{"compound": "ULi2O3", "space_group": "C2/m, no. 12", "method": "SevenNet-0 (machine-learned potential)", "volume [Å³ per atom]": 12.0}
{"compound": "UKCsBr6", "space_group": "F-43m, no. 216", "system": "+1.5% biaxial strain in the (111) plane", "method": "PBEsol+SOC", "net moment [μB per atom]": 0.18}
{"compound": "Sb2STe2", "space_group": "P2/m", "system": "+1% uniaxial strain along [010]", "method": "HLE17", "median energy of the optical transitions [eV]": 2.050}
{"compound": "PtK2C6N6", "space_group": "P-31m, no. 162", "method": "HSE06", "calculated smallest direct gap [eV]": 7.303}
{"compound": "C9H5F3MoO3", "space_group": "P1", "method": "r2SCAN+D3(BJ)", "lattice constant b [Å]": 6.466, "lattice constant c [Å]": 6.773, "density [g/cm³]": 2.120, "mean distance to the nearest neighbour [Å]": 1.196, "shortest distance from H to its first shell of neighbours [Å]": 1.077, "longest distance from H to its first shell of neighbours [Å]": 1.078, "experiment": "a = 6.453, b = 6.544, c = 6.785 Å (single crystal, 123 K, single-crystal X-ray diffraction, on the paper's own axes)"}
{"compound": "Li4UO5", "space_group": "I4/m", "method": "MACE-MPA-0 (machine-learned potential)", "volume [Å³ per atom]": 10.3}
{"compound": "RuNaO3", "space_group": "R-3c, no. 167", "method": "mTASK", "remark": "not the ground state; doubtful", "largest spin moment on one atom [μB]": 1.760}
{"compound": "LuF3", "space_group": "P63/m", "method": "PBEsol+U", "calculated smallest direct gap [eV]": 7.955}
{"compound": "Ag4Au3Si", "space_group": "P4/mmm, no. 123", "system": "at 9 GPa", "method": "r²SCAN", "calculated band gap [eV]": 0.00}
{"compound": "ZnSnHg4S2Se4", "space_group": "Cm", "method": "PET-OMat-S (machine-learned potential)", "lowest optical phonon at the zone centre (negative if imaginary) [cm⁻¹]": 20.56}
{"compound": "MgCdBe2Se4", "space_group": "P3m1", "method": "SevenNet-l3i5+D3(BJ) (machine-learned potential)", "lowest optical phonon at the zone centre (negative if imaginary) [cm⁻¹]": 20.48}
{"compound": "PtYSiGe", "space_group": "Cm, no. 8", "method": "SCAN+rVV10", "remark": "doubtful: it includes the strain energy of another functional's geometry", "energy of formation [eV per atom]": -1.10}
{"compound": "Rh3RuZr2Hf2", "space_group": "P1, no. 1", "method": "vdW-DF3-opt2", "remark": "doubtful: it includes the strain energy of another functional's geometry", "energy of formation [eV per atom]": -0.80}
{"compound": "Al5BNP3As2", "space_group": "Pm", "method": "PBEsol+D3(BJ)", "energy of formation [eV per atom]": -0.40}
{"compound": "C4H8N10O8", "space_group": "P-1, no. 2", "system": "at 1 GPa", "method": "HSE06+D3(BJ)", "remark": "doubtful: the cell isn't fully relaxed", "mean electron mass [electron masses]": 4.10}
{"compound": "Mo2SnSe6", "space_group": "Cm", "system": "-0.8% biaxial strain in the (001) plane", "method": "rev-vdW-DF2", "density of states within about 0.2 eV of the Fermi level [states/eV per atom]": 0.328, "energy relative to the unstrained cell [meV/atom]": 1.009, "mean in-plane stress, positive in tension [GPa]": -0.703}
{"compound": "ZnBaGeS4", "space_group": "P2_1/m, no. 11", "method": "GGA-PBEsol", "energy of formation [eV per atom]": -0.97}
{"compound": "Ni7Ge2Si2", "space_group": "P3m1, no. 156", "method": "LAK", "density of states within about 0.4 eV of the Fermi level [states/eV per atom]": 0.506}
{"compound": "PF3", "space_group": "Ama2", "system": "-1.5% biaxial strain in the (100) plane", "method": "G0W0+BSE", "binding energy of the lowest direct exciton [eV]": 2.797, "energy of the lowest bright exciton [eV]": 7.588, "refractive index at 589 nm with excitons": 1.406}
{"compound": "CBrN", "space_group": "P4/nmm", "method": "rVV10", "calculated band gap [eV]": 4.49}
{"compound": "LaLi3Sb2", "space_group": "P-3m1, no. 164", "method": "revM06", "calculated band gap [eV]": 1.50}
{"compound": "Ta2MgS4", "space_group": "Pnnm, no. 58", "method": "PET-OMat-S (machine-learned potential)", "lowest optical phonon at the zone centre (negative if imaginary) [cm⁻¹]": 46.83}
{"compound": "WMg3N4", "space_group": "C2/m, no. 12", "system": "+1% biaxial strain in the (001) plane", "method": "MACE-MPA-0 (machine-learned potential)", "volume [Å³ per atom]": 12.9}
{"compound": "ordered NaNbSe0.5S2.5", "space_group": "Cm, no. 8", "system": "on the lattice of Ag2Nb2SeS5", "method": "r²SCAN", "mean distance to the nearest neighbour [Å]": 2.527, "mean distance from the Na site to its 2 nearest neighbours [Å]": 2.557}